Simulation summary

AlRhV2O8 [Cm] was studied in r2SCAN meta-GGA, where its average volume per atom equals 11 Å³/atom.
Within rev-vdW-DF2, InSCl [R3m] is found to have an average volume per atom of 25 Å³/atom.
AgC2O2 [C2/m] was studied in DD-r2SCANH with spin-orbit coupling, where its DD-r²SCANH E_g(min. direct) − E_g(fundamental) equals 0.52 eV.
Within GW (G₀W₀@r2SCAN), scheelite-type lead(II) molybdate (start: r²SCAN) is found to have a calculated VBM–CBM gap of 4.2 eV.
Within r2SCAN+rVV10, K2NiP [P21/m] is found to have a crystallographic density D_x of 2.10 g/cm^3, a cohesive energy of the solid of 2.96 eV atom⁻¹ and a density of states at the Fermi level of 0.277 per eV per atom.
Within r2SCAN meta-GGA, TiNb10Cu [P3m1] is found to have a crystallographic density D_x of 8.28 g/cm^3, an energy above the convex hull of competing phases of 68 meV per atom, a cohesive energy of the solid of 6.01 eV atom⁻¹ and a density of states at the Fermi level of 1.23 per eV per atom.
Within r2SCAN+rVV10, stannic oxide [Pnma] (remark: without LO-TO splitting) is found to have a top zone-centre optical mode of 771 cm^-1. Experimentally, SnO2 (rutile, P42/mnm) has a highest zone-centre phonon of 779.2 cm⁻¹ (powder, Raman).
SbICl2 [Immm] was studied in optB88-vdW, where its net magnetic moment μ equals 0.0 μB/atom.